DFT results

r2SCAN+U predicts that monoclinic VMnO$_4$ [Cm] has a shear modulus of 53 GPa and a Young's modulus of 136 GPa. r2SCAN meta-GGA predicts that trigonal SnMo$_2$SrAs$_6$ [P$\bar{3}$m1] has a density of 6.29 g/cm³, an energy above competing phases of 295 meV/atom, a cohesive energy of 3.52 eV/atom and a states at Fermi level of 0.36 per eV per atom. r2SCAN+rVV10 predicts that rhombohedral Hf$_3$LaAs$_4$ [R$\bar{3}$m] has a density of 9.26 g/cm³, an energy above competing phases of 32 meV/atom, a cohesive energy of 5.87 eV/atom and a states at Fermi level of 0.33 per eV per atom. r2SCAN meta-GGA gives TiAu6 [C2/m] a largest atomic moment of 0.45 μB, a magnetisation of 0.00 T, a size of the spin polarisation at Fermi level of 0.00 % and a lead of parallel spins over the best other order of -5 meV per magnetic atom. r2SCAN+rVV10 predicts that monoclinic TiSiOF$_6$ [P2$_1$/c] has a volume of 12 Å³ per atom. r2SCAN meta-GGA gives L10 HgPt a magnetic moment of 0.0 μB per atom. r2SCAN+rVV10 gives Mn2VTe5 [P-1] a largest atomic moment of 3.90 μB, a magnetisation of 0.52 T, a size of the spin polarisation at Fermi level of 85 % and a lead of parallel spins over the best other order of 46 meV per magnetic atom. r2SCAN meta-GGA predicts that orthorhombic CoCd$_2$O$_4$ [Fddd] has a bulk modulus of 114 GPa. r2SCAN+U gives tetragonal VMgO$_2$ [I4$_1$/amd] a largest atomic moment of 2.19 μB, a magnetisation of 0.00 T and a lead of parallel spins over the best other order of -228 meV per magnetic atom. When MgSiO3 (Pbca) is measured, the volume is 10.41 Å³/atom (diffraction). r2SCAN+U+rVV10 predicts that HT-clinoenstatite magnesium metasilicate (without spin polarization) has a volume of 11 Å³ per atom. HISS predicts that tetragonal ordered Cs$_{0.8}$Rb$_{0.2}$Au [I4/m] has a calculated band gap by HISS of 2.50 eV and a calculated excess of the least direct gap over the band gap by HISS of 0.00 eV. r2SCAN meta-GGA gives ReMnGe2 [P21/c] a magnetic moment of 0.0 μB per atom. derived from diffusion Monte Carlo on cohesion (with LDA's fixed nodes) and from the RPA on formation and cohesion (on r2SCAN's orbitals) gives rhombohedral Al$_2$Mg$_2$C$_2$S [R$\bar{3}$m] a shortfall of the RPA's cohesive energy of 0.25 eV per atom. r2SCAN meta-GGA predicts that the rhombohedral CoFe$_2$Mn$_2$(10$\bar{1}$7) surface [R$\bar{3}$m] has a surface energy of 2.2 J/m². r2SCAN meta-GGA gives the (21-30) surface of Zr3Ta3Si2B [P-62m] a surface energy of 2.5 J/m². r2SCAN meta-GGA predicts that the cubic Ga$_6$LiAs$_9$(331) surface [F$\bar{4}$3m] has a surface energy of 0.6 J/m². r2SCAN meta-GGA predicts that the tetragonal W$_4$VSi$_3$(100) surface [I4/mcm] has a surface energy of 2.5 J/m². r2SCAN+rVV10 predicts that trigonal GaScTe$_2$Se [P$\bar{3}$m1] has a density of 5.11 g/cm³, an energy above competing phases of 64 meV/atom and a cohesive energy of 4.02 eV/atom. r2SCAN meta-GGA predicts that the trigonal Mn$_3$MgTe$_6$(10$\bar{1}$1) surface [P$\bar{3}$1c] has a work function of 5.2 eV. r2SCAN meta-GGA gives MgCdZnO3 [P3m1] a density of 5.64 g/cm³, an energy above competing phases of 62 meV/atom, a cohesive energy of 4.02 eV/atom and a states at Fermi level of 0.04 per eV per atom. r2SCAN+rVV10 gives monoclinic B$_2$H$_2$F$_8$ [C2/m] a volume of 12 Å³ per atom. In experiments on Cu2La2O5 (Pbam), the volume is 12.52 Å³/atom (296 K, diffraction). r2SCAN+U predicts that orthorhombic Cu$_2$La$_2$O$_5$ [Pbam] has a volume of 12 Å³ per atom. r2SCAN meta-GGA gives ZrCoSi [P4/nmm] a density of 6.60 g/cm³, a cohesive energy of 5.83 eV/atom and a states at Fermi level of 0.76 per eV per atom. r2SCAN+rVV10 predicts that triclinic NbPTe$_3$Se [P$\bar{1}$] (remark: the magnetic order is undecided) has a largest atomic moment of 0.27 μB, a magnetisation of 0.00 T, a size of the spin polarisation at Fermi level of 0.00 % and a lead of parallel spins over the best other order of -3 meV per magnetic atom. HSEsol predicts that Th3SbAs3 [P213] has a calculated band gap of 0.3 eV. r2SCAN+rVV10 gives Cr2GeTe3 [P21/m] a density of 6.11 g/cm³, an energy above competing phases of 59 meV/atom, a cohesive energy of 3.50 eV/atom and a states at Fermi level of 0.30 per eV per atom. r2SCAN+U+rVV10 gives rhombohedral Fe$_4$Ge$_3$F$_{24}$ [R$\bar{3}$] a density of 4.03 g/cm³. r2SCAN meta-GGA gives monoclinic FeSrBa$_2$N$_3$ [P2$_1$/m] a volume of 20 Å³ per atom. r2SCAN+rVV10 gives monoclinic MgSi$_2$Se$_5$ [C2/m] a density of 4.05 g/cm³, an energy above competing phases of 72 meV/atom and a cohesive energy of 3.81 eV/atom. G0W0 from r2SCAN predicts that trigonal SrB$_2$O$_3$F$_2$ [P321] has a calculated excess of the least direct gap over the band gap by G0W0, before the exciton of 0.19 eV. r2SCAN+rVV10 gives tetragonal CuRhSrGe$_2$ [I$\bar{4}$m2] a shear modulus of 40.1 GPa and a Young's modulus of 104 GPa. r2SCAN+rVV10 predicts that triclinic Mg$_3$BiO$_5$ [P1] has a formation energy of -2.3 eV per atom.